Crystal & Symmetry & Case & lab value & Method & Remark & Result \\
\hline
hexagonal RbAgSe & P6_3/mmc & - & - & PET-MAD-S 1.6 (machine-learned potential) & - & K0 31 GPa \\
InTaO4 & Cmmm & +3% shear strain between [010] and [100] & - & r²SCAN+D3(BJ)-ATM & - & calculated energy gap 3.08 eV \\
orthorhombic Li2SiS3 & Cmc2_1 & - & - & rMGGAC & - & calculated direct band gap 4.137 eV \\
tetragonal KrCl2 & P4_2/mnm & - & - & evGW0@r²SCAN & - & calculated direct band gap 8.078 eV \\
Zr3AlC & Pm-3m & - & - & DFT-LDA & - & Poisson's ratio (Hill) 0.257; polycrystalline longitudinal sound velocity 6.754 km s⁻¹; transverse acoustic velocity vT in polycrystalline form 3.861 km s⁻¹; Debye temperature ΘD from the average sound velocity 490.0 K \\
monoclinic V2CP2 & C2/m & - & - & vdW-DF-cx & - & N(E) within ~0.2 eV of EF 0.419 states/eV per atom \\
orthorhombic Cs2InSb & Amm2 & - & - & r2SCAN meta-GGA & - & reciprocal of the direction-averaged inverse hole effective mass 1.069 m_0 \\
orthorhombic BaPb3S4 & Cmmm & - & - & PET-MAD-S 1.6 (machine-learned potential) & - & K0 52 GPa \\
Mn2CdZnO4 & I-42m & - & - & PBEsol+SOC & not the ground state & N(E) within ~0.2 eV of EF 0.207 states/eV per atom; highest spin moment of any atom 4.292 μ_B; maximum absolute site-resolved orbital moment m_orb 0.004 μ_B \\
trigonal Rb2NaTa3O9 & P-3m1 & at the lattice parameters of K2NaTa3O9 & - & HISS+SOC & - & calculated energy gap 4.29 eV \\
monoclinic Rb2In2As2O & C2/m & - & - & HSE06 hybrid DFT & - & enthalpy of formation -0.81 eV per atom \\
monoclinic Ta4NbW & C2/m & -1.6% equibiaxial strain in (010) & - & PBEsol+DMFT & - & largest lasting magnetic moment of any d shell in the paramagnetic regime 0.126 μ_B; largest instantaneous d-shell magnetic moment 1.724 μ_B; quasiparticle mass enhancement 1.022 \\
orthorhombic CuC2N3 & Cmcm & - & a = 3.563, b = 6.111, c = 15.259 Å (293 K, powder X-ray diffraction, on the paper's own axes) & HSE06+D3 & - & a-axis length 3.577 Å; b lattice parameter 6.214 Å; cell parameter along the c axis 15.64 Å; calculated density 2.476 g/cm3; average nearest-neighbor distance ⟨dNN⟩ 1.290 Å \\
monoclinic GaScAl2N4 & Cm & - & - & DFT (PBEsol) & - & ε∞ (isotropic average) 7.195; orientationally averaged refractive index in the long-wavelength limit 2.682 \\
tetragonal TiV3 & P4/mmm & at the lattice parameters of TiNb3 & - & r2SCAN meta-GGA & doubtful & average nearest-neighbor distance ⟨dNN⟩ 2.844 Å; average distance from the V site to its 8 nearest neighbors 2.844 Å \\
ZrTaSi2Te2 & Imma & - & - & rVV10 & - & K0 55 GPa \\
orthorhombic Mg3CaO4 & Cmmm & - & - & rigid-ion Morse (force field) & - & atomic volume 10.6 Å^3/atom \\
D03 Mn3Ga & Fm-3m & - & Mn3Ga (D0_22, I4/mmm): ordered moment = 3.29 μB (for Mn, 2b site, total magnitude, tilted 21 deg from c-axis, neutron diffraction) & DFT-LDA & not the ground state; doubtful & N(E) within ~0.2 eV of EF 1.159 states/eV per atom; mean magnitude of the group velocity on the Fermi surface 1.661 10⁵ m/s; spin polarization near the Fermi level 81.95 %; highest spin moment of any atom 1.974 μ_B \\
monoclinic CsNaGe2F6 & Pm & - & - & PET-MAD-S 1.6 (machine-learned potential) & without LO-TO splitting & highest Γ-point phonon frequency 556 cm⁻¹ \\
triclinic CuAlCOCl4 & P-1 & ε_[100] = -1%, uniaxial & CuAlCOCl4 (P-1): a = 6.875, b = 7.009, c = 8.736 Å (single crystal, 298 K, single-crystal X-ray diffraction, on the paper's own axes) & r²SCAN+D3(BJ) & - & a-axis length 6.624 Å; b lattice parameter 6.916 Å; cell parameter along the c axis 8.502 Å; calculated density 2.369 g/cm3; average nearest-neighbor distance ⟨dNN⟩ 1.847 Å; distance from copper to the closest atom in its first coordination shell 1.800 Å \\
monoclinic PbSnSSe & P2/m & - & - & DFT-LDA & - & atomic volume 25.1 Å^3/atom \\
rhombohedral Al7P3AsSb3 & R3m & - & - & r2SCAN meta-GGA & - & electron band mass 0.38 m_0 \\
orthorhombic Ta2NiIrPt2Zn2 & C222 & -0.8% equibiaxial strain in (001) & - & DFT (PBEsol) & - & min. optical phonon freq. at Γ (imag. as negative) 71.19 cm⁻¹ \\
tetragonal MgZn3Zr4Rh4 & I4mm & - & - & r²SCAN+rVV10 & - & enthalpy of formation -0.53 eV per atom \\
Mn2CoB2 & Cmmm & - & - & HSE06 hybrid DFT & without LO-TO splitting & highest Γ-point phonon frequency 845 cm⁻¹ \\
SrPb4SeS4 & Imm2 & - & - & r2SCAN meta-GGA & - & ε∞ (isotropic average) 11.15; orientationally averaged refractive index in the long-wavelength limit 3.339 \\
rhombohedral Pt3B2 & R-3c & - & - & DFT-LDA & - & calculated energy gap 0.00 eV \\
orthorhombic CsInBr3 & Imm2 & - & - & PBEsol+D3(BJ) & doubtful & reciprocal of the direction-averaged inverse hole effective mass 1.661 m_0 \\
trigonal GaB2P2Sb & P3m1 & - & - & BEEF-vdW & - & electron band mass 0.24 m_0 \\
hexagonal CaAg2Ga3 & P6/mmm & - & - & PET-MAD-S 1.6 (machine-learned potential) & - & atomic volume 19.2 Å^3/atom \\
trigonal Al6P2AsSb3 & P3m1 & +1.5% equibiaxial strain in (11-20) & - & DFT (PBEsol) & without LO-TO splitting & highest Γ-point phonon frequency 418 cm⁻¹ \\
monoclinic Rb2LuBiS4 & P2/m & 4 GPa & - & HSE06 hybrid DFT & - & calculated direct band gap 3.066 eV \\